- PbGeS2 [Pmc21, no. 26]: r2SCAN+rVV10 (remark: without LO-TO splitting) highest optical phonon frequency at Γ 340 cm-1
- Lu2Se2ClF [Cmcm, no. 63]: rev-vdW-DF2 formation energy from the elements -2.5 eV per atom
- orthorhombic CsPbCl3 [Pnma]: r2SCAN meta-GGA average volume per atom 36 Å^3/atom; vs experiment: CsPbCl3 (Pm-3m): volume 35.22 Å³/atom (diffraction)
- Ag2PbBr4 [I4/mmm]: r2SCAN meta-GGA electronic dielectric constant 5.27, lowest optical phonon frequency 23 cm-1, maximum zone-center phonon frequency with LO-TO splitting 153 cm-1, frequency of Ag vibrating in phase with its periodic images 50 cm-1
- KNi3Bi5 [P6mm]: r2SCAN meta-GGA average volume per atom 27 Å^3/atom
- YBiTe [P4/nmm, no. 129]: r2SCAN, from the optical spectrum plasma frequency of the conduction electrons 4.53 eV
- NaLi2CoF6 [R3, no. 146]: r2SCAN+U ρ 3.27 g/cm^3, E_hull (compound itself excluded from the hull) 22 meV per atom
- Y2CI [P63/mmc, no. 194]: PET-OMAD thermal pressure coefficient at 300 K from a machine-learning potential 2.73 MPa/K
- LuZnSi [P-6m2]: r2SCAN+rVV10 formation energy from the elements -0.6 eV per atom
- Cs3S4I9 [P2, no. 3], gap: HSE06, wavelength: 589, thickness: 500: an independent-particle absorption spectrum (r2SCAN+rVV10, shifted to HSE06's gap) calculated offset of the absorption edge above Eg 0.02 eV, refractive index at 589 nm 2.40, Δn at 589 nm 0.896
- LiAsO3 [Pnma, no. 62]: HSE06 hybrid DFT calculated minimum direct band gap 3.71 eV
- GeBrCl [Pmn21, no. 31]: optB88-vdW, an upper bound polar well depth 0.6 meV per atom, polarisation reversal barrier 0.6 meV per atom
- BaHfCl6 [R-3, no. 148]: r2SCAN meta-GGA formation energy from the elements -2.4 eV per atom
- RhO(OH) [Pmn21]: r2SCAN meta-GGA hydrostatic piezoelectric charge coefficient 3.8 pC/N, algebraically smallest principal piezoelectric strain constant under a polar-axis field 0.5 pC/N, largest shear component of the piezoelectric tensor dij 2.0 pC/N, largest squared coupling factor of the thickness-shear mode 0.1 %
- SrPb2Cl6 [P-62m, no. 189]: r2SCAN+rVV10 ρ 5.28 g/cm^3, E_hull (compound itself excluded from the hull) 11 meV per atom, E_coh per atom 3.72 eV per atom
- Li2TiP2 [P-3m1, no. 164]: r2SCAN meta-GGA net magnetization 0.0 μ_B/atom
- Hg2CdI6 [C222]: rev-vdW-DF2 formation energy from the elements -0.3 eV per atom
- Ac2AsO4(N3) [P-1]: r2SCAN+rVV10 net magnetization 0.0 μ_B/atom
- TlLaCd2Se4 [P-3m1, no. 164]: r2SCAN meta-GGA ρ 5.96 g/cm^3, E_hull (compound itself excluded from the hull) 43 meV per atom, E_coh per atom 3.46 eV per atom
- MgZrN2 [R-3m, no. 166]: r2SCAN meta-GGA net magnetization 0.0 μ_B/atom
- HgICl [Cm, no. 8]: at 0 K, r2SCAN+rVV10 largest clamped electro-optic coefficient 22.50 pm/V, maximum clamped electro-optic figure of merit n³r 183.1 pm/V, maximum ratio of clamped n³r to the dielectric constant in the field direction 12.77 pm/V
- Sc6IrSb2 [P-62m, no. 189]: DFT (PBE) formation energy from the elements -0.8 eV per atom
- ThP3 [P63/mmc, no. 194]: r2SCAN meta-GGA average volume per atom 21 Å^3/atom
- ordered Ba0.25Sr0.75Cu2O4 [P-4, no. 81]: r2SCAN meta-GGA ρ 5.61 g/cm^3, E_hull (compound itself excluded from the hull) 15 meV per atom, E_coh per atom 4.45 eV per atom
- KCu2S2 [Imm2, no. 44]: r2SCAN meta-GGA formation energy from the elements -0.6 eV per atom
- TlBaBr3 [R-3]: r2SCAN+rVV10 formation energy from the elements -1.8 eV per atom
- Sc2Ti2O7 [C2/m, no. 12]: r2SCAN meta-GGA average volume per atom 13 Å^3/atom
- Nb5N7 [Immm]: DFT (PBEsol) ρ 6.74 g/cm^3, density of states at the Fermi level 0.29 per eV per atom
- Na2Ca2NCl3 [R-3m, no. 166]: r2SCAN meta-GGA calculated VBM–CBM gap 2.9 eV
- GaGeP [P3m1, no. 156]: r2SCAN meta-GGA net magnetization 0.0 μ_B/atom
- ZrTa2NbB4 [Pmm2]: linear response in PBEsol electron-phonon coupling parameter λel-ph 0.23
- Ba3PtHg [I4mm, no. 107]: r2SCAN meta-GGA ρ 7.06 g/cm^3, E_hull (compound itself excluded from the hull) 89 meV per atom, E_coh per atom 3.03 eV per atom, density of states at the Fermi level 0.71 per eV per atom